DFT results

GW (G0W0@r²SCAN) predicts that HgLiCl₃ in I-4m2, #119 (start: r²SCAN) has a theoretical band gap of 3.94 eV.
r²SCAN predicts that GaIn₃S₄ in P2₁/m, #11 has a theoretical band gap of 2.15 eV.
GGA-PBE gives MnNiZnO₄ in Imma, #74 a theoretical band gap of 0.00 eV.
r²SCAN predicts that LuPbSrSbO₆ in R3, #146 has a theoretical band gap of 3.96 eV.
evGW0 predicts that MgBa₂B₆O₁₂ in R-3m, #166 has a theoretical band gap of 8.85 eV. When MgBa2B6O12 (R-3) is measured, the optical gap is 6.97 eV (single crystal, UV transmission cut-off).
GGA-PBE gives ScSbO4 in P2/c a theoretical band gap of 2.68 eV.
r²SCAN gives HgLi in Fm-3m, #225 a theoretical band gap of 0.00 eV.
r²SCAN+U+rVV10 gives VNbF₆ in R-3, #148 a theoretical band gap of 0.52 eV.
HSE gives Li2Si2Se5 in P21 a theoretical band gap of 3.18 eV.
HSE gives Au₃Na₂KSe₃ in P2₁/m, #11 a theoretical band gap of 2.67 eV.
r²SCAN+U gives CrAl₂ScO₆ in R3, #146 a theoretical band gap of 3.73 eV.
an optimally tuned hybrid with spin-orbit coupling predicts that ZnCuBS₃ in C222₁, #20 has a theoretical band gap of 3.30 eV.
HSEsol gives Mg₃CaTe₄ in Pmn2₁, #31 a theoretical band gap of 3.19 eV.
r²SCAN+rVV10 predicts that RuFePb₂O₆ in R3, #146 has a theoretical band gap of 0.70 eV.
HSE predicts that Ca4Al2Si2O11 in C2 has a theoretical band gap of 6.57 eV.
r²SCANh predicts that NaAs₃O₄Cl₂ in P1, #1 has a theoretical band gap of 4.64 eV.
B3LYP predicts that Cd2VO3(PO4) in Cm has a theoretical band gap of 4.72 eV.
r²SCAN+rVV10 gives CrTlS₂ in R-3m, #166 a theoretical band gap of 0.00 eV.
r²SCAN+U gives LiVO2F2 in P21 a theoretical band gap of 2.63 eV.
r²SCAN predicts that Os₂Ru₄Nd₃P₆ in I4/mmm, #139 (remark: 4f levels left out) has a theoretical band gap of 0.00 eV.
r²SCAN predicts that Ni₃CrTiSi in R3m, #160 has a theoretical band gap of 0.00 eV.
r²SCAN gives LiCuGa2Se4 in I-4 a theoretical band gap of 1.34 eV.
HSE predicts that Bi₂SnK₂ in Ibam, #72 has a theoretical band gap of 0.69 eV.
r²SCAN gives SrEuNb2O6 in Fm-3m a theoretical band gap of 0.00 eV.